Formula	Space group	Case	Method	Average volume per atom [Å³/atom]	observed
B4 MgS	-	starting from the wurtzite structure	r2SCAN meta-GGA	22.7	MgS (Fm-3m): volume 17.61 Å³/atom (diffraction)
FePd2Al3	P4/mmm	-	DFT (PBEsol)	13.2	-
Pt12Ag3Sn	P4/mmm	-	DFT (PBEsol)	15.5	-
TiFeAs	P-62m	-	OFR2	13.2	-
SiSe2	P-3m1	-	rev-vdW-DF2	21.7	SiSe2 (Ibam): volume 28.25 Å³/atom (diffraction)
PtNb2S6	C2/m	under 3 GPa pressure	GFN1-xTB (tight binding)	15.2	-
cinnabar-type HgSe	P3221	under 2 GPa pressure	PET-MAD-S 1.6+D3(BJ) (machine-learned potential)	25.1	HgSe (F-43m) at ambient pressure: volume 27.98 Å³/atom (diffraction)
CdSr2IrO5	Immm	-	DFT-LDA	13.9	-
Pb2CdO3	I4/mmm	-	r2SCAN meta-GGA	17.2	-
FeCo7	Fm-3m	+2% biaxial strain in the (001) plane	WC	10.8	-
Hf4Zn2Sn5	P2/m	-	SevenNet-l3i5 (machine-learned potential)	21.7	-
Zr	Fm-3m	-	DFT-LDA	21.6	Zr (Im-3m): volume 23.72 Å³/atom (diffraction)
K3ClBr2	P-3m1	-	HSE06 hybrid DFT	35.3	-
MgLa2GeO6	R-3	(0001)-plane biaxial strain: -2%	r2SCAN meta-GGA	11.4	-
Mg2Al2Se3Te2	P-3m1	-	r²SCAN+D3(BJ)	25.8	-
ordered Ga2.5Al0.5NSb2	P3m1	-	r2SCAN meta-GGA	23.0	-